Calculations on a neutral Se vacancy in YAgSeTe (Cmm2) (32-atom cell) with DD-PBE0 yield a calculated widest gap near the Fermi level of 1.532 eV and a calculated gap between filled and empty levels of 1.532 eV. Calculations on arsenic substituting for nitrogen in AgH4WNS4 (I-4) (1 in every 4 substituted) with DD-PBE0 yield a calculated widest gap near the Fermi level of 2.827 eV and a calculated gap between filled and empty levels of 2.827 eV. Calculations on a neutral Cu interstitial in SrCaPb2Te4 (P2/m) (32-atom cell) with hybrid DFT (HSE06) yield a calculated widest gap near the Fermi level of 1.859 eV and a calculated gap between filled and empty levels of 0.000 eV. Calculations on TiMg4SiO8 (C2/m) with DD-PBE0 yield a calculated widest gap near the Fermi level of 5.729 eV and a calculated gap between filled and empty levels of 5.729 eV. With DD-r2SCANH, we obtain for tin substituting for zirconium (site 1 of 3) in Zr3SSe5 (P3m1) (1 in every 12 substituted) (remark: doubtful) a calculated widest gap near the Fermi level of 0.371 eV and a calculated gap between filled and empty levels of 0.371 eV. With DSH, we obtain for As substituting for Bi (3-fold site) in HP-Bi2O3 (P31c) (1 in 16) a calculated widest gap near the Fermi level of 2.988 eV and a calculated gap between filled and empty levels of 2.988 eV. In experiments on undoped Bi2O3 (monoclinic alpha (JCPDS 71-2274), P21/c), the band gap is 2.79 eV (powder, UV-vis diffuse reflectance). With hybrid DFT (HSE06), we obtain for MoPO4 (Cmcm) (remark: not the ground state) a calculated widest gap near the Fermi level of 2.340 eV, a calculated gap between filled and empty levels of 2.340 eV and a largest spin moment on one atom of 1.993 μB. Calculations on S substituting for Te in Zn3Se2Te (P63mc) (16.7% S) with hybrid DFT (HSE06) (remark: doubtful: differences from other cells or methods may come from unequal k-meshes, smearings or other settings) yield a calculated widest gap near the Fermi level of 1.501 eV and a calculated gap between filled and empty levels of 1.501 eV. Calculations on gallium substituting for silicon (site 2 of 4) in Si7C2Ge5 (C2) (Ga doping level: 3.57%) with hybrid DFT (HSE06) yield a calculated widest gap near the Fermi level of 0.897 eV and a calculated gap between filled and empty levels of 0.000 eV. Calculations on As substituting for Bi in tetradymite-type Bi2Te2Se (R-3m) (1 in 14) with evGW@r2SCAN yield a calculated widest gap near the Fermi level of 0.643 eV and a calculated gap between filled and empty levels of 0.643 eV. In experiments on Bi2Te2Se (R-3m), the band gap is 0.3 eV (n-type). Calculations on the neutral arsenic vacancy (next to 2 Al and 2 In) in Al3InP2As2 (Amm2) (32-atom supercell) with hybrid DFT (HSE06) (remark: doubtful: the moment doesn't fit the electron count, so bands are partly filled on this k-mesh) yield a calculated widest gap near the Fermi level of 1.194 eV, a calculated gap between filled and empty levels of 0.000 eV, a net spin moment of the cell of 0.750 μB and a largest spin moment on one atom of 0.063 μB. With DD-PBE0, we obtain for Cs3RbS2 (P-4m2) a calculated widest gap near the Fermi level of 3.876 eV and a calculated gap between filled and empty levels of 3.876 eV.